LaRu2FeO6 (No. 146) (ε_biax = +1.2% in the (0001) plane) was studied in r2SCAN, where its volume equals 11.7 Å³ per atom.

C10H6Te2 (No. 2) was studied in HSE06+D3, where its computed bandgap equals 2.80 eV.

AgRbK2Cl4 (No. 10) was studied in PBEsol, where its volume equals 29.5 Å³ per atom.

Within MACE-MPA-0+D3(BJ) (machine-learned potential), BaBi2ZrO6 (R3) is found to have a bulk modulus of 97 GPa.

Within BEEF-vdW, In4PbGe3Te4 (No. 6) (ε_biax = +2.25% in the (001) plane) is found to have a volume of 37.2 Å³ per atom.

Within r2SCAN, RbNiF6 (No. 166) is found to have a formation energy of -1.85 eV per atom.

C12H4I4O2S4 (P-1) (at 3 GPa) was studied in r2SCAN+D3(BJ) (remark: without LO-TO splitting), where its highest optical phonon frequency at Γ equals 3250 cm-1.

InSeCl7 (No. 1) was studied in MACE-MPA-0+D3(BJ) (machine-learned potential), where its volume equals 30.2 Å³ per atom.

Within PET-OMat-S+D3(BJ) (machine-learned potential), ZrGeO4 (I41/amd) is found to have a shear modulus (VRH average) of 81.71 GPa, a modulus of elasticity (Hill average) of 215.5 GPa, an elastic stiffness coefficient c11 of 345.2 GPa, an elastic stiffness coefficient c12 of 79.04 GPa, an elastic stiffness coefficient c13 of 135.8 GPa and an elastic stiffness coefficient c33 of 409.8 GPa.

CrTa4NbC6 (P2/m) was studied in PBEsol (remark: without LO-TO splitting), where its highest optical phonon frequency at Γ equals 714 cm-1.

Within r2SCAN, V3B4 (Immm) (at 6 GPa) is found to have a cell length a of 2.952 angstrom, a b-axis length of 3.005 angstrom, a lattice constant c of 13.09 angstrom, a D_calc of 5.611 g/cm3, a mean distance to the closest neighbouring atom of 1.940 angstrom and a minimum first-shell distance around B of 1.715 angstrom. Experiment gives V3B4 (Immm) a = 2.986, b = 3.03, c = 13.18 Å (diffraction, on the paper's own axes). Experiment gives V3B4 (orthorhombic, Immm) at ambient pressure a density of 5.43 g/cm³ (theoretical density).

ScNbMnFe (No. 131) (ε_biax = +4.5% in the (001) plane) was studied in AM05, where its net spin moment equals 0.16 μ_B/atom.

Ba4Zr3Se10 (No. 139) was studied in r2SCAN, where its formation energy equals -1.95 eV per atom.

Within SOGGA, ordered Mg0.25Hg0.75S0.25Te0.75 (No. 25) is found to have a reflectance at 589 nm of 36.80 %, a refractive index at 589 nm of 3.437, a k (589 nm) of 1.437, a refractive index at 193 nm of 1.477 and a k (193 nm) of 2.105.

Within DSH, CH3N3O2Se (P-1) (on the lattice of CH3N3O2S) is found to have a computed bandgap of 6.99 eV.

CaSnSb2 (No. 122) was studied in PET-OMAD-S (machine-learned potential), where its wavenumber of the lowest-lying optical phonon at the Brillouin zone centre (negative if imaginary) equals 42.93 cm-1.

Within MS-PBEl, C7H5BrO2 (No. 4) is found to have a CBM effective mass of 4.23 mₑ.

Within rev-vdW-DF2, Ag3NbP2Cl2 (No. 42) is found to have a computed bandgap of 0.00 eV.

Within RS-DDH, Ag2CuF4 (Cmce) (+1% biaxial strain in the (001) plane, other dimensions held) is found to have a net spin moment of 0.14 μ_B/atom.

Ti2ZnGa3 (No. 65) (-1% uniaxial deformation along [100]) was studied in HISS, where its computed bandgap equals 0.00 eV.

In2PbCl2Br2 (No. 12) was studied in rVV10, where its formation energy equals -1.09 eV per atom.

monoclinic BiMnO3 (No. 15) (treated as non-magnetic) was studied in r2SCAN, where its density of electronic states g(E) within roughly 0.4 eV on either side of the Fermi level equals 1.016 states/eV per atom and its ΔE vs. FM start equals 2179 meV per Mn atom.

PbSn5Te6 (No. 12) was studied in PBEsol, where its formation energy equals -0.29 eV per atom.

Within r2SCAN, Bi2YInO6 (No. 7) ((001)-plane biaxial strain: +2.4%, cell clamped out of plane) is found to have a computed lowest direct bandgap of 3.557 eV.

MgSn3O4 (I4mm) was studied in HSE06+D3(BJ), where its computed lowest direct bandgap equals 2.630 eV and its harmonic average of the effective mass of holes over crystal directions equals 1.464 mₑ.

TiTa3C2 (No. 12) was studied in PET-MAD-S 1.6 (machine-learned potential), where its volume equals 13.6 Å³ per atom.

NiTeMoO6 (P21212) was studied in rVV10 (remark: not the ground state; doubtful), where its CBM effective mass equals 4.91 mₑ.

Within PBEsol, HfTaSi2C4 (P3m1) is found to have a reflectance at 589 nm of 33.99 %, a refractive index at 589 nm of 3.268, a k (589 nm) of 1.260, a refractive index at 193 nm of 2.338 and a k (193 nm) of 2.327.

Within r2SCAN, Pb3SnHg2Te6 (No. 65) is found to have a volume of 32.3 Å³ per atom.

Within r2SCAN+D3(BJ), rhombohedral KNbO3 (R3m) (-4.5% biaxial strain in the (11-20) plane, other dimensions held) is found to have a strain energy Es of 67.77 meV per atom and an average of the two in-plane principal stresses (tension taken as positive) of -22.14 GPa.

Within PBEsol, NaRuO3 (No. 167) (remark: not the ground state; doubtful) is found to have a highest spin moment of any atom of 0.476 μB.

Ir4HgGa3 (No. 123) was studied in MACE-MPA-0 (machine-learned potential), where its formation energy equals -0.12 eV per atom.